DFT results

Ca2VO4 (Pbam)
functional: DFT-HSE06
remark: the magnetic order is undecided
net magnetic moment: 0.14 μB per atom

KBaNiUO6 (P4/nmm)
functional: r2SCAN+U
shear modulus: 62 GPa
Young's modulus: 157 GPa

CaNiH3 (Pm-3m), (110)-oriented surface
functional: DFT-r2SCAN
adsorption energy of H by r2SCAN: -0.71 eV

Ag3Sn5P6 (I-42m)
functional: DFT-r2SCAN
density: 5.55 g/cm³
energy above competing phases: 47 meV/atom
cohesive energy: 3.24 eV/atom

Sc6Rh8Pb3 (P4/mmm)
functional: DFT-r2SCAN
density: 9.31 g/cm³
energy above competing phases: 30 meV/atom
cohesive energy: 5.28 eV/atom
states at Fermi level: 0.41 per eV per atom

neodymium diselenide (NdSe2) (P21/c)
functional: r2SCAN+rVV10
density: 6.76 g/cm³
energy above competing phases: -3 meV/atom

BiGaO3 (P4mm)
functional: r2SCAN+rVV10
calculated band gap: 2.26 eV

rubidium silicate (Rb2SiO3) (Cmce)
functional: DFT-HSE06
volume: 18.9 Å³ per atom
observed: Rb2SiO3 (P21/c): volume = 19.01 Å³/atom (diffraction)

Ag2PbAl2Sn3S8 (P21/c), In-on-Sn substitution
functional: the study of a defect (r2SCAN+rVV10, against HSE06's band edges)
dopant's formation energy in mid-gap: 0.80 eV

Ba10V6O25 (P-6)
functional: r2SCAN+rVV10
formation energy: -3.15 eV per atom

NaZr3O2N2 (P63/mmc)
functional: DFT-r2SCAN
bulk modulus: 162 GPa

Li2Al2VO5 (P-1), neutral missing vanadium atom, V-rich
functional: r2SCAN+U
formation energy: 0.14 eV

Mn4OsPd27 (Pm-3m)
functional: DFT-r2SCAN
volume: 14.8 Å³ per atom

Ba2H3(OH) (P21/m)
functional: r2SCAN+rVV10
formation energy: -1.14 eV per atom

TiWC2 (R3m), (01-12)-oriented surface
functional: DFT-r2SCAN
surface energy: 3.03 J/m²

Ba4Zn4Ge19 (I-43m), (321)-oriented surface
functional: DFT-r2SCAN
remark: may be polar
surface energy: 0.88 J/m²

GGG garnet
functional: DFT-r2SCAN
density: 7.10 g/cm³
energy above competing phases: -44 meV/atom
cohesive energy: 5.79 eV/atom
observed: density = 7.09 g/cm³

Ni2B (I4/mcm), (211) surface, slab: large
functional: BEEF-vdW, on RPBE's structures
adsorption energy of H by BEEF-vdW: -0.38 eV

SrPb4Bi5Cu5O10Se5 (P4/n), (001)-oriented surface
functional: r2SCAN+rVV10
surface energy: 0.24 J/m²

CuHf3V8O24 (P-1)
functional: DFT-HSE06
formation energy: -2.70 eV per atom

NaPt2Al4 (R-3m)
functional: DFT-PBEsol
formation energy: -0.65 eV per atom

Zn2GaO2N (Cmc21), (010)-oriented surface
functional: DFT-r2SCAN
ionization potential: 5.83 eV

Mg3In2P4 (P-42c)
functional: DFT-r2SCAN
volume: 23.6 Å³ per atom

Ca2NiSi3 (Pmmn), (001)-oriented surface, NSP calculation
functional: DFT-PBEsol
work function: 2.11 eV

NaBa2OsO6 (Fm-3m)
functional: DFT-r2SCAN
volume: 14.2 Å³ per atom
observed: volume = 14.23 Å³/atom (diffraction)

zinc-blende InP (F-43m), (110) surface
functional: r2SCAN+rVV10
surface energy: 0.85 J/m²
observed: surface energy = 0.86 J/m² (single crystal, (110) face, indentation bend fracture)

Ca2BiI (C2/c)
functional: DFT-r2SCAN
net magnetic moment: 0.00 μB per atom

Sc2GeTe4 (R-3m)
functional: r2SCAN+rVV10
bulk modulus: 34 GPa

Na2O2 (P-62m)
functional: DFT-HSE06
calculated least direct gap: 4.46 eV

KBa2IrO6 (P21/c)
functional: DFT-r2SCAN
bulk modulus: 74 GPa

CdZnP4 (P41)
functional: r2SCAN+rVV10
shear modulus: 37 GPa
Young's modulus: 94 GPa

MgSe (Pa-3)
functional: DFT-r2SCAN
net magnetic moment: 0.00 μB per atom